We ran SevenNet-0 (machine-learned potential) on PdCo3SiGe (Pm) and found that its G_Hill is 44.40 GPa and its VRH Young's modulus is 122.8 GPa.
We ran PET-MAD-S 1.6 (machine-learned potential) on Li3Na3As2 (P3m1) and found that its G_Hill is 6.49 GPa, its VRH Young's modulus is 17.97 GPa, its elastic stiffness coefficient c11 is 39.31 GPa, its elastic stiffness coefficient c12 is 35.25 GPa, its elastic stiffness coefficient c13 is 3.53 GPa and its elastic stiffness coefficient c33 is 71.67 GPa.
We ran MACE-MPA-0 (machine-learned potential) on MgHgSeTe (P3m1) and found that its G_Hill is 14.74 GPa, its VRH Young's modulus is 39.12 GPa, its elastic stiffness coefficient c11 is 59.11 GPa, its elastic stiffness coefficient c12 is 33.07 GPa, its elastic stiffness coefficient c13 is 22.13 GPa and its elastic stiffness coefficient c33 is 65.51 GPa.
We ran MACE-MPA-0 (machine-learned potential) on C2Si3O10 (C2) and found that its G_Hill is 26.01 GPa, its VRH Young's modulus is 60.32 GPa, its Hill-averaged Poisson ratio is 0.160, its polycrystalline longitudinal sound velocity is 5.816 km s⁻¹, its polycrystalline shear wave velocity is 3.701 km s⁻¹ and its Debye characteristic temperature from elastic data is 484.4 K.
When ScAgCl4 (P2/m) is calculated with PBE+D3(BJ), the G_Hill is 5.67 GPa, the VRH Young's modulus is 15.31 GPa and the Hill-averaged Poisson ratio is 0.349.
When ScSbO4 (I41/amd) is calculated with MACE-MPA-0 (machine-learned potential), the G_Hill is 50.63 GPa, the VRH Young's modulus is 136.6 GPa, the elastic stiffness coefficient c11 is 231.7 GPa, the elastic stiffness coefficient c12 is 87.49 GPa, the elastic stiffness coefficient c13 is 106.9 GPa and the elastic stiffness coefficient c33 is 304.8 GPa.
We ran PET-OMAD-S (machine-learned potential) on ZnN2H4Se (P21) and found that its G_Hill is 15.95 GPa, its VRH Young's modulus is 40.22 GPa, its Hill-averaged Poisson ratio is 0.261, its polycrystalline longitudinal sound velocity is 3.829 km s⁻¹, its polycrystalline shear wave velocity is 2.179 km s⁻¹ and its Debye characteristic temperature from elastic data is 325.2 K.
When V5TaN6 (P-6m2) is calculated with PET-OMat-S (machine-learned potential), the G_Hill is 243.9 GPa, the VRH Young's modulus is 592.1 GPa, the elastic stiffness coefficient c11 is 665.3 GPa, the elastic stiffness coefficient c12 is 161.6 GPa, the elastic stiffness coefficient c13 is 157.0 GPa and the elastic stiffness coefficient c33 is 835.0 GPa.
When NbSi2 (P6222) (lattice fixed to that of MoSi2) is calculated with MACE-MPA-0 (machine-learned potential), the G_Hill is 170.8 GPa, the VRH Young's modulus is 435.4 GPa, the elastic stiffness coefficient c11 is 525.6 GPa, the elastic stiffness coefficient c12 is 168.5 GPa, the elastic stiffness coefficient c13 is 219.9 GPa and the elastic stiffness coefficient c33 is 663.4 GPa. Measurements on unstrained NbSi2 (P6222) find a shear modulus of 153.2 GPa (single crystal, resonant ultrasound spectroscopy) and a Young's modulus of 362 GPa. Measurements on unstrained NbSi2 (P6422) find a C11 of 380.2 GPa (single crystal, resonant ultrasound spectroscopy), a C12 of 75.9 GPa (single crystal, resonant ultrasound spectroscopy), a C13 of 88.3 GPa (single crystal, resonant ultrasound spectroscopy) and a C33 of 468 GPa (single crystal, resonant ultrasound spectroscopy).
When ZnSO4 (F-43m) is calculated with GGA-PBEsol, the G_Hill is 9.00 GPa, the VRH Young's modulus is 26.00 GPa, the elastic stiffness coefficient c11 is 83.19 GPa, the elastic stiffness coefficient c12 is 74.56 GPa and the elastic stiffness coefficient c44 is 14.66 GPa.
We ran MACE-MPA-0 (machine-learned potential) on Cu2AgTaTi (I4mm) and found that its G_Hill is 38.80 GPa, its VRH Young's modulus is 105.1 GPa, its elastic stiffness coefficient c11 is 159.3 GPa, its elastic stiffness coefficient c12 is 96.90 GPa, its elastic stiffness coefficient c13 is 106.0 GPa and its elastic stiffness coefficient c33 is 145.2 GPa.
When Co3Ge2 (P-6m2) is calculated with r²SCAN (remark: doubtful), the G_Hill is 54.02 GPa, the VRH Young's modulus is 145.2 GPa, the elastic stiffness coefficient c11 is 233.9 GPa, the elastic stiffness coefficient c12 is 124.4 GPa, the elastic stiffness coefficient c13 is 93.36 GPa and the elastic stiffness coefficient c33 is 311.2 GPa.